Simulation summary

[SevenNet-l3i5 (machine-learned potential)] TiSiO4 (space group P2), +3% uniaxial strain along [001]: mean atomic volume = 17.0 Å³ per atom
[SevenNet-0 (machine-learned potential)] MgLaYO4 (space group I4mm): mean atomic volume = 13.1 Å³ per atom
[optB88-vdW] Re (space group Fm-3m): mean atomic volume = 15.0 Å³ per atom; vs measured: Re (P63/mmc): volume 14.71 Å³/atom (diffraction)
[rev-vdW-DF2] ilmenite-type ZnSiO3 (space group R-3): calculated minimum direct energy gap = 4.168 eV
[DFT-r2SCAN] In3Al2P2As3 (space group R3m): calculated minimum direct energy gap = 1.074 eV
[DFT-r2SCAN] ordered Zr0.25Ti0.75O2 (space group C222), biaxial ε∥ = +2.4%, (010) plane: mean atomic volume = 12.3 Å³ per atom
[DFT (LDA)] zinc-blende AlP, under uniaxial strain of +1.6% in the [110] direction: calculated minimum direct energy gap = 2.940 eV; vs measured: unstrained AlP (cubic, F-43m): smallest direct gap 3.6 eV (4.2 K, at Γ point)
[MS2] rock-salt SrSe: mean atomic volume = 30.8 Å³ per atom; vs measured: volume 30.23 Å³/atom (diffraction)